Calculated properties

| crystal | space group | theory | remark | formation energy [eV/atom] | measured |
|---|---|---|---|---|---|
| MoIrK$_2$O$_6$ | P4/mmm | r2SCAN meta-GGA | - | -1.7 | - |
| Al$_8$Cu$_4$Sc | I4/mmm | DFT (PBE) | - | -0.3 | - |
| ZnMnC$_2$O$_6$ | R$\bar{3}$ | DFT (PBEsol) | - | -1.5 | - |
| ordered Ta$_{0.25}$Nb$_{0.75}$As$_{0.5}$Sb$_{0.5}$ | Pmm2 | r2SCAN meta-GGA | - | -0.4 | - |
| PbCdSSe | P3m1 | r2SCAN meta-GGA | - | -0.6 | - |
| Ta$_4$GeC$_3$ | P$\bar{4}$3m | DFT (PBE) | - | 0.1 | - |
| Nd2NiAs2 | P63/mmc | DFT (PBE) | - | -1.2 | - |
| PtFe | R-3m | DFT (PBEsol) | not the ground state | 0.0 | PtFe (P4/mmm): formation enthalpy = -45.9 kJ/mol, or -0.238 eV per atom (give or take 0.02) |
| ZrCs$_2$Cl$_3$I$_3$ | R3m | DFT (PBE) | doubtful: it includes the strain energy of another functional's geometry | -1.7 | - |
| MoHfSeTe$_3$ | P3m1 | rev-vdW-DF2 | - | -0.6 | - |
| AgIn$_2$Sr | P4/mmm | r2SCAN+D3(BJ) | doubtful: it includes the strain energy of another functional's geometry | -0.3 | - |
| ordered CoNiGe$_{0.5}$Si$_{1.5}$ | Pm | DFT (PBE) | doubtful: it includes the strain energy of another functional's geometry | -0.4 | - |
| TaSi4C2Ge3 | R3m | SevenNet-0 (machine-learned potential) | doubtful: it includes the strain energy of another functional's geometry | 0.3 | - |
| ordered Ba$_{0.5}$Sr$_{0.5}$TiO$_3$ | Fm$\bar{3}$m | DFT (PBEsol) | - | -3.3 | - |
| Hg3S2Se | Imm2 | DFT (PBEsol) | - | -0.2 | - |
| WTiS3Se | Cm | MACE-MPA-0 (machine-learned potential) | doubtful: it includes the strain energy of another functional's geometry | -0.9 | - |
| CdS | P6$_3$mc | PBEsol+SOC | doubtful: it includes the strain energy of another functional's geometry | -0.6 | CdS (wurtzite, P63mc): formation enthalpy = -144.3 kJ/mol (298 K) |
| Co$_3$Mn$_9$Sc$_2$P$_7$ | Pm | DFT (PBE) | - | -0.8 | - |
| W2MoReS8 | P-6m2 | vdW-DF-C09 | doubtful: it includes the strain energy of another functional's geometry | -1.1 | - |
| AlPS$_4$ | P222 | DFT-LDA | - | -0.6 | - |
| InSc4N5 | I4/m | r2SCAN+D3(BJ)-ATM | - | -1.8 | - |
| VTaTi$_2$Si$_4$ | Pmmm | MS2 | doubtful: it includes the strain energy of another functional's geometry | -0.3 | - |
| MoCo | Pm$\bar{3}$m | DFT (PBE) | not the ground state | 0.3 | - |
| BeZnSeTe | P3m1 | MACE-MPA-0 (machine-learned potential) | - | -0.6 | - |